Calculated properties

Calculations on AgScS2 (space group P63mc, hexagonal) with r²SCAN+rVV10 yield a computed smallest valence-to-conduction band separation at the same k-point of 1.82 eV.
Calculations on K2TeCl4 (space group P4/mmm) with DFT-PBE yield a computed smallest valence-to-conduction band separation at the same k-point of 1.23 eV.
Calculations on NaBeF3 (space group P-1) with hybrid DFT (HSE06) yield a computed smallest valence-to-conduction band separation at the same k-point of 9.62 eV.
Calculations on LiAt (lithium astatide) (space group Fm-3m, cubic) with hybrid DFT (HSE06) yield a computed smallest valence-to-conduction band separation at the same k-point of 3.68 eV.
Calculations on Be(OH)F (space group Pmn21, orthorhombic) with hybrid DFT (HSE06) yield a computed smallest valence-to-conduction band separation at the same k-point of 8.09 eV, a calculated density of 2.21 g/cm^3 and a formation energy ΔEcp relative to the most competing phases of 71 meV per atom.
With hybrid DFT (HSE06), we obtain for Ra10V6O25 (space group P-6, hexagonal) a computed smallest valence-to-conduction band separation at the same k-point of 3.26 eV.
With hybrid DFT (HSE06), we obtain for Na2BaNb2O7 (space group I4/mmm, tetragonal) a computed smallest valence-to-conduction band separation at the same k-point of 3.21 eV.
Calculations on ordered NaZnAs0.5P0.5 (space group P-6m2, hexagonal) with hybrid DFT (HSE06) yield a computed smallest valence-to-conduction band separation at the same k-point of 1.58 eV.
Calculations on NaZn4AsTe3 (space group P63mc) with HSE06+D3 yield a computed smallest valence-to-conduction band separation at the same k-point of 2.10 eV, a computed energy gap including spin-orbit interaction of 1.85 eV, a calculated density of 5.58 g/cm^3 and a formation energy ΔEcp relative to the most competing phases of 32 meV per atom.
Calculations on NbOF3 (niobium oxytrifluoride) (space group Imm2, orthorhombic) with hybrid DFT (HSE06) yield a computed smallest valence-to-conduction band separation at the same k-point of 5.67 eV.
Calculations on Sr2AlAsO6 (space group Fm-3m, cubic) with hybrid DFT (HSE06) yield a computed smallest valence-to-conduction band separation at the same k-point of 3.45 eV, a calculated density of 5.81 g/cm^3 and a formation energy ΔEcp relative to the most competing phases of 140 meV per atom.
Calculations on Ge7Si5 (space group P31m) with hybrid DFT (HSE06) yield a computed smallest valence-to-conduction band separation at the same k-point of 0.99 eV.
Calculations on SrHgCl4 (space group I-42m, tetragonal) with hybrid DFT (HSE06) yield a computed smallest valence-to-conduction band separation at the same k-point of 3.71 eV.
With hybrid DFT (HSE06), we obtain for TaOCl3 (space group Immm) a computed smallest valence-to-conduction band separation at the same k-point of 4.21 eV.
With hybrid DFT (HSE06), we obtain for PbSnI4 (space group C2/m) a computed smallest valence-to-conduction band separation at the same k-point of 2.53 eV and a computed energy gap including spin-orbit interaction of 1.96 eV.
Calculations on SrZnOTe (space group R3m, rhombohedral) with DFT (LDA) yield a computed smallest valence-to-conduction band separation at the same k-point of 1.96 eV.
As measured, Pb2WO5 (C2/c) has a band gap of 3.4 eV (powder, UV/Vis reflectance edge). Calculations on Pb2WO5 (space group Cc, monoclinic) with hybrid DFT (HSE06) yield a computed smallest valence-to-conduction band separation at the same k-point of 3.78 eV.
Calculations on Cs2CaGeCl6 (space group Fm-3m, cubic) with hybrid DFT (HSE06) yield a computed smallest valence-to-conduction band separation at the same k-point of 4.71 eV.
With hybrid DFT (HSE06), we obtain for ThO(CO3) (thorium oxycarbonate) (space group Amm2, orthorhombic) a computed smallest valence-to-conduction band separation at the same k-point of 6.61 eV and a calculated density of 7.29 g/cm^3.
Calculations on Ca(SCN)2 (calcium thiocyanate) (space group C2/m, monoclinic) with hybrid DFT (HSE06) yield a computed smallest valence-to-conduction band separation at the same k-point of 4.12 eV.
With hybrid DFT (HSE06), we obtain for ordered K0.5Li1.5Se (space group C2/m, monoclinic) a computed smallest valence-to-conduction band separation at the same k-point of 3.55 eV.
With hybrid DFT (HSE06), we obtain for CuZn2AlS4 (space group I-42m, tetragonal) a computed smallest valence-to-conduction band separation at the same k-point of 3.09 eV.
With hybrid DFT (HSE06), we obtain for Li2SiN2 (space group I-42d, tetragonal) a computed smallest valence-to-conduction band separation at the same k-point of 6.01 eV.
Calculations on PbGeS2 (space group Pmc21, orthorhombic) with hybrid DFT (HSE06) yield a computed smallest valence-to-conduction band separation at the same k-point of 1.81 eV.